{"compound": "CdI2-type HfS2", "system": "-1.5% biaxial strain parallel to (0001)", "method": "MACE-MPA-0+D3(BJ) (machine-learned potential)", "strain-induced change in total energy [meV per atom]": 5.729, "avg. in-plane stress (+ = tension) [GPa]": -2.912}
{"compound": "monoclinic PbSi2Ge3", "space_group": "Cm", "method": "PET-OMAD-S (machine-learned potential)", "volume [Å3/atom]": 24}
{"compound": "Al2SeS", "system": "2D form", "method": "DFT-LDA", "conduction band minimum below the vacuum level [eV]": 4.2}
{"compound": "zinc blende FeN", "space_group": "F-43m", "system": "+1.2% biaxial strain parallel to (001)", "experimental value": "unstrained FeN (F-43m): volume 9.99 Å³/atom (diffraction)", "method": "DFT (PBEsol)", "volume [Å3/atom]": 9}
{"compound": "CdCr2S4 thiospinel", "system": "+0.5% biaxial strain parallel to (001)", "experimental value": "unstrained CdCr2S4 (spinel, Fd-3m): saturation moment per atom 0.86 μB", "method": "DFT (PBEsol)", "magnetic moment [Bohr magnetons per atom]": 0.9}
{"compound": "trigonal NbMoSe3S", "space_group": "P3m1", "method": "r2SCAN+rVV10", "theoretical energy gap [eV]": 0.0}
{"compound": "monoclinic PbMgSSe", "space_group": "Pm", "method": "rev-vdW-DF2", "minimum first-shell distance around Mg [Å]": 2.535}
{"compound": "Cs6FeZnCl10", "space_group": "I-42m", "method": "PET-OMat-S (machine-learned potential)", "second-order elastic constant C44 [GPa]": 7.68, "Poisson's ratio (Voigt–Reuss–Hill average)": 0.281, "longitudinal acoustic velocity (polycrystalline average) [km s⁻¹]": 2.395, "v_t (polycrystal) [km s⁻¹]": 1.321, "elastic Debye temperature θ_D [K]": 131.8}
{"compound": "cubic SrPt2", "space_group": "Fd-3m", "system": "cell parameters taken from BaPt2", "method": "DFT (PBEsol)", "Poisson's ratio (Voigt–Reuss–Hill average)": 0.300, "longitudinal acoustic velocity (polycrystalline average) [km s⁻¹]": 3.616, "v_t (polycrystal) [km s⁻¹]": 1.933, "elastic Debye temperature θ_D [K]": 234.9}
{"compound": "cubic AgCu2Al", "space_group": "Fm-3m", "method": "PET-OMat-S (machine-learned potential)", "volume [Å3/atom]": 14}
{"compound": "orthorhombic Ta2WMoSi8", "space_group": "Cmm2", "system": "-3% biaxial (100) strain at constant perpendicular cell length", "method": "DFT (PBE)", "⟨d_NN⟩ [Å]": 2.566, "minimum first-shell distance around Si [Å]": 2.551, "distance from Si to its farthest first-shell neighbor [Å]": 2.649}
{"compound": "Ga3AlO6", "space_group": "Cm", "system": "+1% biaxial strain in the (100) plane, other dimensions held", "method": "GLLB-SC", "average electron effective mass [mₑ]": 0.32}